TiPt2S2Se4 [P3m1] (on the lattice of HfPt2S2Se4) was studied in r2SCAN+D3(BJ), where its frequency of the lowest Γ-point optical mode (negative values denote imaginary frequencies) equals 19.35 cm⁻¹.

Within optB88-vdW, MoCo2B4 [Immm] is found to have an E_form of -0.37 eV/atom.

Within WC, ZrAg5 [P-62m] is found to have an electronic DOS in a window of about ±0.2 eV centered on the Fermi energy of 0.640 states/eV per atom.

Within r2SCAN, Pd2AuZn3 [P4/mmm] (+0.5% biaxial strain in the (001) plane) is found to have a strain perpendicular to the (001) plane of -0.776 %.

SrZn5 [P6/mmm] was studied in SevenNet-l3i5 (machine-learned potential), where its V/N equals 19.2 Å3/atom. In experiments on SrZn5 (Pnma), the volume is 19.59 Å³/atom (diffraction).

Within r2SCAN, Ga2Al3N5 [Imm2] is found to have an effective mass of electrons of 0.26 m0.

silver monoiodide (AgI) [Cmme] was studied in PBEsol+D3(BJ)-ATM (remark: doubtful: it relaxed to a cell whose proportions differ from the given one's by over 8%), where its frequency of the lowest Γ-point optical mode (negative values denote imaginary frequencies) equals -40.60 cm⁻¹.

Cs2CaCl4 [I4/mmm] was studied in PET-OMat-S (machine-learned potential), where its V/N equals 37.0 Å3/atom.